DFT results

| Crystal | Space group | Case | Theory | Result | observed |
|---|---|---|---|---|---|
| Bi₂In₁₃Se₂₁ | P3̄, No. 147 | - | r²SCAN+rVV10 | E_form -0.63 eV atom⁻¹ | - |
| HfTi₃N₂ | Amm2, No. 38 | - | r²SCAN | magnetic moment per atom 0.00 μ_B/atom | - |
| Na₈Mg₉Al₆SiP₁₆ | P1, No. 1 | - | r²SCAN | E_form -0.76 eV atom⁻¹ | - |
| CsInBi | P4/nmm | - | r²SCAN+rVV10 | calculated band gap 0.00 eV | - |
| Ba₂SeS | R3̄m, No. 166 | - | HSE | calculated smallest valence-to-conduction band separation at the same k-point 3.13 eV; calculated band gap including spin-orbit coupling 2.80 eV; calculated density 4.61 g/cm³; decomposition energy ΔE_d (compound minus competing phases) 5 meV per atom | - |
| Cs₂ZrW₃O₁₂ | P4₃32, No. 212 | - | r²SCAN | E_form -2.63 eV atom⁻¹ | - |
| Ta2O5 | P2/m | - | r²SCAN | atomic volume 13.3 A^3/atom | Ta2O5 (Pmmm): volume 12.73 Å³/atom (diffraction) |
| Li₂CuGeS₄ | I4̄2m, No. 121 | (103) facet | r²SCAN | surface energy σ 0.40 J m-2 | - |
| Al₅GeP₄ | R3m, No. 160 | - | GGA-PBEsol | magnetic moment per atom 0.00 μ_B/atom | - |
| RbHfAsSe | P4/nmm, No. 129 | - | r²SCAN | calculated density 5.35 g/cm³; decomposition energy ΔE_d (compound minus competing phases) 35 meV per atom; cohesion energy 4.39 eV atom⁻¹ | - |
| cubic Hf₃N₄ | - | - | r²SCANh | E_form -1.81 eV atom⁻¹ | - |
| NiHg₃ | Cmme, No. 67 | - | r²SCAN | E_form 0.03 eV atom⁻¹ | - |
| Ti₈MoC₆Sb₂ | Pc, No. 7 | - | r²SCAN | calculated band gap 0.00 eV | - |
| LaYbTiN₃ | C2/c, No. 15 | - | r²SCAN | E_form -1.64 eV atom⁻¹ | - |
| MgNb₂O₆ | P3̄1m, No. 162 | - | r²SCAN | calculated density 4.87 g/cm³; decomposition energy ΔE_d (compound minus competing phases) 106 meV per atom; cohesion energy 6.38 eV atom⁻¹ | MgNb2O6 (magnocolumbite, Pbcn): density 4.99 g/cm³ |
| LaPd₄Al | P4/mmm, No. 123 | point defect Bᵢ | r²SCAN | binding energy of a single interstitial B atom 0.18 eV; volume change on inserting one B atom 7.6 Å3; M_tot(host cell + one B atom) − M_tot(host cell) 0.00 Bohr magnetons | - |
| Mg3Se2S | P63/mmc | (30-32) surface | r²SCAN | surface energy σ 0.67 J m-2 | - |
| Ca₁₆Ir | Im3̄m, No. 229 | - | r²SCAN | calculated band gap 0.00 eV | - |
| Ca3SnS4 | Pm-3m | (310) surface | r²SCAN | surface energy σ 0.57 J m-2 | - |
| CaInN | P63mc | (21-30) surface | r²SCAN | surface energy σ 0.89 J m-2 | - |
| Tl₃AsO₄ | P6₃, No. 173 | - | HSE | magnetic moment per atom 0.00 μ_B/atom | - |
| Ra3Mo2O9 | P63/mmc | no spin | r²SCAN+U | E_form -2.61 eV atom⁻¹ | - |
| PbGeWO₅ | C2/m, No. 12 | - | r²SCAN | E_form -1.76 eV atom⁻¹ | - |
| Nb₆Ni₁₆Ge₃As₄ | R3̄m, No. 166 | - | r²SCAN | shear modulus G 79 GPa; elastic modulus 211 GPa | - |